Computed values

crystal; symmetry; case; functional; remark; result; observed
ScGa2AlN4; P3m1; -4.5% biaxial strain in the (0001) plane; r²SCAN; -; calculated lowest direct bandgap 3.061 eV; -
InGa3P4; P3m1; -3.6% equibiaxial strain in (10-10), other strain components zero; GGA-PBEsol; -; calculated lowest direct bandgap 0.635 eV; -
Ca3VO4; P2/c; -; HSE; -; "calculated lowest direct bandgap 3.334 eV; maximum spin magnetic moment on a single atom 2.425 μ_B"; -
Na2BeGeSe3S; P1; -; LDA; -; calculated lowest direct bandgap 2.050 eV; -
AgTaCl6; R-3; (0001) biaxial strain, ε = +1.5%; PBEsol+SOC; -; calculated lowest direct bandgap 1.980 eV; -
InAl2NAs2; I-4m2; -; TPSSh; -; calculated lowest direct bandgap 0.197 eV; -
CrSi2; Fddd; (001) biaxial strain, ε = +2%; r²SCAN+rVV10; -; calculated lowest direct bandgap 0.642 eV; unstrained CrSi2 (P6222): smallest direct gap = 0.67 eV (optical absorption)
GaAl3N3P; Amm2; at 3 GPa; HSE12s; -; calculated lowest direct bandgap 0.319 eV; -
LiRbS; P42/mmc; -; GGA-PBEsol; -; calculated lowest direct bandgap 1.986 eV; -
RbZnSb; P63/mmc; -; HSE; -; "calculated lowest direct bandgap 1.209 eV; directionally averaged hole effective mass (harmonic mean) 0.142 m₀"; -
SrNb2Se6; C2/m; -; HSE; -; calculated lowest direct bandgap 1.218 eV; -
Zn2Sn2As3Sb; C2; -; HISS; -; calculated lowest direct bandgap 0.858 eV; -
Rb2PdS2; Immm; -; PBEsol+SOC; -; calculated lowest direct bandgap 1.511 eV; -
InAl3P3As; Amm2; 2 GPa; LDA; -; calculated lowest direct bandgap 1.014 eV; -
Al2Se3; Cc; -; r²SCAN; -; calculated lowest direct bandgap 2.538 eV; band gap = 3.1 eV (α, monoclinic)
SnGeO2; P4/nmm; -1% uniaxial strain along [100]; r²SCAN; -; calculated lowest direct bandgap 2.283 eV; -
BiGa3Se6; Pm; -; HSE06+D3(BJ); -; calculated lowest direct bandgap 1.520 eV; -
CdAl4P4Te; R3m; +1% uniaxial strain along [11-20]; TASK; -; calculated lowest direct bandgap 2.133 eV; -
Ge2BiSbTe5; R3m; -; HSE; -; calculated lowest direct bandgap 0.415 eV; -
Lu4Se5S; P-1; -; r²SCAN; -; calculated lowest direct bandgap 1.868 eV; -
Sn5Si3; Cm; -; MS0; -; calculated lowest direct bandgap 0.242 eV; -
Mg3ZnO4; P3m1; +1% uniaxial strain parallel to [0001]; LMBJ; -; calculated lowest direct bandgap 4.045 eV; -
Mg2Si; Fm-3m; +2% uniaxial strain along [111], other dimensions held; GGA-PBEsol; doubtful: the gap is so narrow that the bands may be crossed or inverted; calculated lowest direct bandgap 1.692 eV; unstrained Mg2Si (Fm-3m): smallest direct gap = 2.17 eV (roughly, at 77 K, by reflectivity)
LiHfIrPb; F-43m; -; HSE; -; calculated lowest direct bandgap 1.725 eV; -
Sc2ZnSnO6; R3; +1% uniaxial strain along [0001]; evGW0@r²SCAN; -; calculated lowest direct bandgap 5.352 eV; -
CdZnSSe; P3m1; (0001) biaxial strain, ε = -1.6%; TASK; -; calculated lowest direct bandgap 2.603 eV; Cd0.5Zn0.5S0.5Se0.5 (wurtzite, P63mc): band gap = 2.43 eV (film, 300 K, optical transmission)
MgPb2Sn3Te6; C2/m; -; LDA; -; calculated lowest direct bandgap 0.703 eV; -
SrPdH4; Immm; shear strain of +1.5% between the [001] and [100] directions; LDA; -; calculated lowest direct bandgap 1.935 eV; -
Ba4Au2AsP; P2/m; -; HISS; -; calculated lowest direct bandgap 1.219 eV; -
K2RbTlI4; P2/m; -; TASK; -; calculated lowest direct bandgap 5.529 eV; -
Ca2LaTaO6; C2/m; +3.38% shear strain between [100] and [010]; DD-r²SCANH+SOC; -; calculated lowest direct bandgap 6.154 eV; -
CaSr3S4; P4/mmm; -; DD-r²SCANH; -; calculated lowest direct bandgap 4.282 eV; -